Calculated properties

Within MACE-MPA-0 (machine-learned potential), indium gallium aluminum antimonide (InGa3AlSb5) [Imm2] (biaxial ε∥ = +1.2%, (001) plane) is found to have an average volume per atom of 31 Å³ per atom.

Within EAM (force field), L12-ordered NiPt3 is found to have an average volume per atom of 14 Å³ per atom.

Within MACE-MPA-0 (machine-learned potential), ordered Hf0.75Zr0.25O2 [P1] (biaxial ε∥ = -1.5%, (001) plane) is found to have an average volume per atom of 11 Å³ per atom.

Experiment gives CuAlBr4 (P-42c) a volume of 29.04 Å³/atom (293 K, diffraction). copper aluminum bromide (CuAlBr4) [C2/m] was studied in LDA, where its average volume per atom equals 23 Å³ per atom.

Cd1 Ge2 N4 Sn1 [Cm] was studied in PET-MAD-S 1.6 (machine-learned potential), where its average volume per atom equals 14 Å³ per atom.

Within SevenNet-0 (machine-learned potential), titanium tantalum vanadium carbide (Ti6TaVC4) [Cm] is found to have an average volume per atom of 13 Å³ per atom.

Within EAM (force field), PdNi2 [P63/mmc] is found to have an average volume per atom of 13 Å³ per atom.

Ta2MoN3 [P-6m2] was studied in r2SCAN, where its average volume per atom equals 11 Å³ per atom.

tin zinc oxide (Sn2ZnO3) [P4/nmm] (at p = 2 GPa) was studied in MACE-MPA-0+D3(BJ) (machine-learned potential), where its average volume per atom equals 17 Å³ per atom.

intermetallic LuRe6Sn6 [P6/mmm] was studied in PBEsol, where its average volume per atom equals 18 Å³ per atom.

Within PBEsol, sodium potassium oxide (NaKO) [F-43m] is found to have an average volume per atom of 18 Å³ per atom.

thorium platinum silicide (ThPt2Si2) [P4/nmm] (biaxial ε∥ = -3%, (001) plane) was studied in CHGNet 0.3.0 (machine-learned potential), where its average volume per atom equals 18 Å³ per atom.

NaLaTi2S6 [Amm2] was studied in MACE-MPA-0 (machine-learned potential), where its average volume per atom equals 22 Å³ per atom.

Within PBEsol, Sc4Ga3AlN8 [P3m1] is found to have an average volume per atom of 13 Å³ per atom.

ordered Ge0.25Si0.75O2 [Immm] (at p = 6 GPa) was studied in MACE-MPA-0 (machine-learned potential), where its average volume per atom equals 8 Å³ per atom.

Within SevenNet-l3i5 (machine-learned potential), lanthanum calcium tin oxide (La2CaSnO6) [R-3] is found to have an average volume per atom of 15 Å³ per atom.

Within PBE, TaWGe2 [P4/mmm] is found to have an average volume per atom of 18 Å³ per atom.

Measurements on SiO2 (P41212) find a volume of 14.11 Å³/atom (10 K, diffraction). low cristobalite (SiO2) was studied in MACE-MPA-0 (machine-learned potential), where its average volume per atom equals 16 Å³ per atom.

Within PET-MAD-S 1.6 (machine-learned potential), ordered Ta0.25Nb0.75N [R-3m] (at p = 7.5 GPa) is found to have an average volume per atom of 10 Å³ per atom.

Within PBE, As5 In6 P1 [P3m1] is found to have an average volume per atom of 29 Å³ per atom.

CdHgSe2 [Cm] was studied in MACE-MPA-0+D3(BJ) (machine-learned potential), where its average volume per atom equals 29 Å³ per atom.

Within PBEsol, ordered TiSi0.75Ge0.25 [Fmmm] (+1.2% [001] uniaxial strain) is found to have an average volume per atom of 15 Å³ per atom.

intermetallic MoAg [P4/nmm] was studied in LDA, where its average volume per atom equals 16 Å³ per atom.

Within WC, Bi1 P1 Zn3 [Pmm2] (biaxial ε∥ = +2.4%, (001) plane) is found to have an average volume per atom of 22 Å³ per atom.